formula & symmetry & case & experimental value & functional & remark & result \\
\hline
Mg$_{3}$HfZr$_{2}$Ir$_{3}$In$_{3}$ & Imm2 & - & - & HSE & - & volume 18 Å³ per atom \\
MgPdTe & F$\bar{4}$3m & - & - & HSE & - & density of states within about 0.2 eV of the Fermi level 0.025 states/eV per atom \\
Ag2CdGeSe3Te & Cm & +1.6% biaxial strain in the (010) plane, other dimensions held & - & PET-OMat-S (machine-learned potential) & without LO-TO splitting & highest zone-center phonon 232 cm⁻¹ \\
TiMo2Se6 & P3m1 & -1% biaxial strain in the (0001) plane & - & rVV10 & - & lowest optical phonon at the zone centre (negative if imaginary) 20.00 cm⁻¹ \\
HfTiCN & I4$_{1}$md & - & - & GGA-PBEsol & - & bulk modulus 267 GPa \\
Au$_{2}$LiZn$_{4}$ & R$\bar{3}$m & - & - & r²SCAN & - & phonon-limited resistivity at 300 K 9 μΩ cm \\
CaZnO$_{2}$ & P$\bar{4}$m2 & - & - & PET-OMAD-S (machine-learned potential) & - & lowest optical phonon at the zone centre (negative if imaginary) 191.2 cm⁻¹ \\
SrLa$_{2}$Se$_{4}$ & Fd$\bar{3}$m & - & - & PET-OMAD-S (machine-learned potential) & - & lowest optical phonon at the zone centre (negative if imaginary) -40.77 cm⁻¹ \\
CuSbTe2 & Pnma & - & - & PET-OMAD-S (machine-learned potential) & - & volume 28 Å³ per atom \\
gallium arsenide & P6$_{3}$/mmc & - & - & MS1 & doubtful & mean Fermi velocity 8.448 10⁵ m/s \\
Hf$_{6}$ScInN$_{2}$ & Amm2 & - & - & GGA-PBEsol & - & volume 18 Å³ per atom \\
FeNi7 & Fm-3m & on the lattice of FePd7 & - & PBEsol+SOC & - & density of states within about 0.2 eV of the Fermi level 1.709 states/eV per atom; largest spin moment on one atom 3.171 μB; largest orbital moment on one atom, in size 0.096 μB \\
MgTiRhIn & F$\bar{4}$3m & - & - & GW (G0W0 from r2SCAN) & - & calculated band gap 0.9 eV \\
HgSnSbBi & R3m & - & - & GGA-PBEsol & - & formation energy 0.1 eV per atom \\
MgSc$_{2}$Ta & Cmmm & - & - & PET-MAD-S 1.6 (machine-learned potential) & - & lowest optical phonon at the zone centre (negative if imaginary) 87.23 cm⁻¹ \\
CaRh2C2 & Fddd & - & - & r²SCAN & - & formation energy 0.0 eV per atom \\
Co$_{4}$AlIn$_{2}$Ge & Pmmm & - & - & r2SCAN+rVV10 & - & magnetic moment 0.3 μB per atom \\
Na$_{3}$ZnF$_{6}$ & C2/m & - & - & GGA-PBEsol & - & density of states within about 0.2 eV of the Fermi level 0.982 states/eV per atom; shear modulus (Hill average) 16.16 GPa; Young's modulus (Hill average) 43.46 GPa; Poisson's ratio (Hill average) 0.344; longitudinal speed of sound in a polycrystal 4.594 km/s; transverse speed of sound in a polycrystal 2.239 km/s \\
Cd$_{4}$SSe$_{3}$ & P$\bar{4}$m2 & - & - & HSE & - & calculated band gap 1.4 eV \\
Cd$_{6}$SeTe$_{5}$ & Pmm2 & - & - & r²SCAN & without LO-TO splitting & highest zone-center phonon 177 cm⁻¹ \\
PtPbBiO6 & P312 & +2.4% biaxial strain in the (0001) plane, other dimensions held & - & HSE & - & density of states within about 0.2 eV of the Fermi level 0.296 states/eV per atom; energy relative to the unstrained cell 16.58 meV/atom; mean in-plane stress, positive in tension 7.657 GPa \\
R-niobium(V) oxide & - & +1.8% shear, axes [010] and [001] & - & GGA-PBEsol & - & energy relative to the unstrained cell 0.721 meV/atom; shear stress 0.924 GPa \\
ZrNi$_{2}$Si$_{2}$ & I4/mmm & (001) in-plane biaxial strain of +1.2% & unstrained ZrNi2Si2 (I4/mmm): volume = 13.61 Å³/atom (diffraction) & r2SCAN+SOC & - & volume 14 Å³ per atom \\
Zr$_{3}$Ti$_{3}$Te$_{4}$ & Amm2 & under uniaxial strain of +1% in the [100] direction & - & DFT-LDA & - & calculated band gap 0.0 eV \\
Cs3Au3P2 & R-3m & - & - & SCAN+rVV10 & - & calculated smallest direct gap 1.453 eV \\
ReWCr$_{10}$ & C2/m & - & - & r²SCAN & doubtful & magnetic moment 0.0 μB per atom \\
PbSnSSe & R3m & (0001) in-plane biaxial strain of +1.6% & - & GGA-PBEsol & without LO-TO splitting & highest zone-center phonon 220 cm⁻¹ \\
Al$_{2}$B$_{3}$N$_{5}$ & I$\bar{4}$m2 & 5 GPa & - & HSE & - & calculated band gap 3.7 eV \\
magnesium metavanadate & C2/m & (001) in-plane biaxial strain of +1.6% & - & r²SCAN & doubtful: this method may have relaxed the cell to another structure than the given one & energy relative to the unstrained cell 0.938 meV/atom; mean in-plane stress, positive in tension 0.783 GPa \\
AgLi$_{2}$PS$_{4}$ & I$\bar{4}$2m & +2.25% shear, axes [100] and [001] & - & optB86b-vdW & - & energy relative to the unstrained cell 0.511 meV/atom; shear stress 0.371 GPa \\
Ti$_{3}$S$_{5}$Se & Cm & - & - & SCAN+rVV10 & doubtful: it includes the strain energy of another functional's geometry & formation energy -1.5 eV per atom \\
Ga2 S1 Se1 Te1 & Cm & - & - & mTASK & - & calculated band gap 1.8 eV \\